First-principles data

B20 manganese silicide, -0.5% biaxial strain in the (110) plane
functional: r2SCAN
density of states N(E) averaged over approximately EF ± 0.2 eV: 0.419 states/eV per atom
electron spin polarization in an energy window around EF: 3.26 %
maximum local spin moment: 2.166 μ_B
lab value: unstrained MnSi (P213): ordered moment 0.4 μB (for Mn, roughly, in the limit of 0 K)

FeCu3 (I4/mmm), on the lattice of FeIr3
functional: HSE06
density of states N(E) averaged over approximately EF ± 0.2 eV: 0.228 states/eV per atom
electron spin polarization in an energy window around EF: 7.87 %
maximum local spin moment: 3.564 μ_B